Task: estimate the PBE0 result for zircon-type VLuO4 (I41/amd).
Answer: lattice constant a 7.035 Å and lattice constant c 6.209 Å
In experiments on VLuO4 (I41/amd), a = 7.027, c = 6.231 Å (295 K, powder XRD).

Q: What does rev-vdW-DF2 give for B20 RuGe?
A: The lattice constant a is 4.869 Å.
Experiment gives it a = 4.847 Å (X-ray diffraction).

Q: What does optB86b-vdW give for CdI2-type HfTe2?
A: The lattice constant a is 3.926 Å and the lattice constant c is 6.695 Å.
In experiments on it, a = 3.949, c = 6.651 Å (octahedral, metal-rich sample).

Q: What does r2SCAN+D3 give for 1T-CrTe2 (remark: D3 may have made this false)?
A: The lattice constant a is 3.827 Å and the lattice constant c is 6.080 Å.
As measured, CrTe2 (P-3m1) has a = 3.788, c = 6.103 Å (powder X-ray diffraction).

Q: What does revPBE+D3 give for D023 Al3Hf?
A: The lattice constant a is 3.935 Å and the lattice constant c is 16.887 Å.
Experiment gives it a = 3.99, c = 17.15 Å (X-ray diffraction).

Q: What does AM05 give for AgHf (P4/nmm)?
A: The lattice constant a is 3.393 Å and the lattice constant c is 6.521 Å.

Task: estimate the r2SCAN+D3 result for L21 SnMnRh2.
Answer: lattice constant a 6.224 Å
In the lab, SnMnRh2 (Fm-3m) shows a = 6.252 Å (L21, 298 K).

Q: What does PBE give for wurtzite-derived Zn2PN3?
A: The lattice constant a is 9.412 Å, the lattice constant b is 5.500 Å and the lattice constant c is 4.986 Å.
Experimentally, Zn2PN3 (Cmc21) has a = 9.418, b = 5.44, c = 4.948 Å (powder X-ray diffraction, on the paper's own axes).

Q: What does r2SCAN+rVV10 give for alpha-Li3N?
A: The lattice constant a is 3.604 Å and the lattice constant c is 3.849 Å.
Measurements on it find a = 3.648, c = 3.875 Å (α).

Q: What does revPBE give for RuGa2 (Fddd)?
A: The lattice constant a is 4.811 Å, the lattice constant b is 8.317 Å and the lattice constant c is 8.799 Å.
Measurements on it find a = 8.19, c = 8.712 Å (orthorhombic TiSi2 type, ceramic, powder XRD, on the paper's own axes).

Task: estimate the LAK result for Y3Ga5O12 (Ia-3d).
Answer: lattice constant a 12.393 Å
Measurements on it find a = 12.27 Å (garnet).

Task: estimate the rev-vdW-DF2 result for beta-CdTeO3 (Pnma).
Answer: lattice constant a 7.436 Å, lattice constant b 14.535 Å and lattice constant c 11.111 Å
Measurements on it find a = 7.458, b = 14.522, c = 11.046 Å (293 K, diffraction, on the paper's own axes).